DFT results

Y3Sc2Ge3 (#193), (0001) surface / DFT-r2SCAN (remark: on (0001), nearest to Sc) / energy of CH4's fragments side by side in r2SCAN -1.12 eV
Heusler ScNi2Sn (Fm-3m) / DFT-r2SCAN / calculated band gap 0.0 eV
Sr11CaCo6Si12O42 (#1) / r2SCAN+U / density 3.95 g/cm³ / energy above competing phases 2 meV/atom
Mg7CdZn56O64 (#8) / DFT-HSE06 / calculated band gap 2.7 eV
NiAl8W7O32 (#5) / r2SCAN+U / formation energy -2.6 eV/atom
V2Fe3Pt3 (#47), (112) surface / DFT-r2SCAN / adsorption energy of F by r2SCAN -1.468 eV
SnS2 (#227), Ga-for-Sn substitution / r2SCAN, against HSE06's band edges / defect's donor level, below the conduction-band bottom 1.15 eV / defect's deepest level, from the nearer band edge 0.93 eV / defect's acceptor level, above the valence-band top 0.93 eV / defect's classical barrier to capture 0.15 eV / peak energy of the acceptor's emission 0.64 eV
Cu48Sn15Sb (#42) / DFT-r2SCAN / bulk modulus 123 GPa
double perovskite Ba2LuSbO6 / DFT-r2SCAN / density 7.57 g/cm³ / energy above competing phases -120 meV/atom / cohesive energy 5.75 eV/atom
KTbSe4 (P4/nbm), (001) surface / r2SCAN+rVV10 (remark: 4f levels left out) / semilocal electron affinity 0.60 eV / semilocal ionisation energy 1.34 eV
Li3Ga2 (#166), (0001) surface / DFT-r2SCAN / surface energy 0.7 J/m2
Cu2MgO3 (Pmmn), (001) surface / DFT-r2SCAN / adsorption energy of whole H2O in r2SCAN -0.82 eV
Si2ON2 (#36), Sn-for-Si substitution / r2SCAN, against HSE06's band edges / defect's donor level, below the conduction-band bottom 6.20 eV / defect's acceptor level, above the valence-band top 4.74 eV / defect's deepest level, from the nearer band edge 1.87 eV
MnNb2O6 (Pbcn) / r2SCAN+U / density 5.26 g/cm³ / energy above competing phases -59 meV/atom; vs measured: density = 5.28 g/cm³ (manganocolumbite)
zircon-type ScVO4 (I41/amd) / GW (G0W0@r2SCAN) / calculated band gap 4.7 eV; vs measured: optical gap = 3.49 eV (77 K, lowest band of the luminescence excitation spectrum)
Ta2AlC MAX phase (#194), (10-11) surface / DFT-r2SCAN / surface energy 2.5 J/m2
Ca11Bi10 (I4/mmm) / r2SCAN+rVV10 / calculated band gap 0.0 eV
La2Ni2In (#55) / r2SCAN+rVV10 / surface energy of the lowest termination of the easiest face 0.81 J/m² / work function of the lowest termination of the easiest face 2.77 eV
AlGeTe (R-3m) / r2SCAN+rVV10 / volume 28 Å³/atom
Sr2Rh5B4 (#69) / DFT-r2SCAN / density 7.76 g/cm³ / energy above competing phases 1 meV/atom / cohesive energy 5.69 eV/atom / states at Fermi level 0.41 per eV per atom
CaLa2Sb2 (#139) / r2SCAN+rVV10 / volume 33 Å³/atom
ordered Hf0.25Ti0.75N (#65), dilute-limit Cl incorporation / DFT-r2SCAN / heat of solution of Cl on N's site 0.93 eV / heat of solution of Cl on N's site at saturation 3.49 eV / change of volume by one atom of Cl on N's site 12.0 Å³
AgGaTe2 (#122) / r2SCANh / calculated band gap 1.3 eV; vs measured: band gap = 1.36 eV
LaGaTe2 (#11), neutral Ga vacancy defect / r2SCAN+rVV10 / change of the net moment by a vacancy 0.00 μB
thortveitite-type In2Si2O7, (110) surface / r2SCAN+rVV10 / ionization energy 7.6 eV
GeSi2Se6 (#72) / DFT-HSE06 / calculated band gap 2.3 eV
YCuSb2 (P4/nmm) / DFT-r2SCAN (remark: another defect is cheaper) / energy of the cheapest swap of two unlike atoms 3.08 eV
HfTiInN (#164), (10-13) surface / DFT-r2SCAN / surface energy 1.7 J/m2
ScPt2Si (#63), (131) surface / r2SCAN+rVV10 / work function 4.3 eV
CoPt4 (#139), (105) surface / RPBE / adsorption energy of H by RPBE -0.38 eV / adsorption energy of S by RPBE -1.441 eV / adsorption energy of H less that of S by RPBE 1.06 eV
Bi2InNbO7 (#74) / DFT-HSE06 / calculated least direct gap 3.12 eV / calculated band gap with spin-orbit coupling 2.73 eV / density 8.16 g/cm³ / energy above competing phases 66 meV/atom; vs measured: Bi2InNbO7 (Fd-3m): optical gap = 2.7 eV (powder, diffuse reflectance)
AgZnGaTe3 (Cm), start: r²SCAN / G0W0@r2SCAN / least direct gap by G0W0 from r2SCAN 1.11 eV / excess of the least direct gap over the band gap by G0W0 from r2SCAN 0.00 eV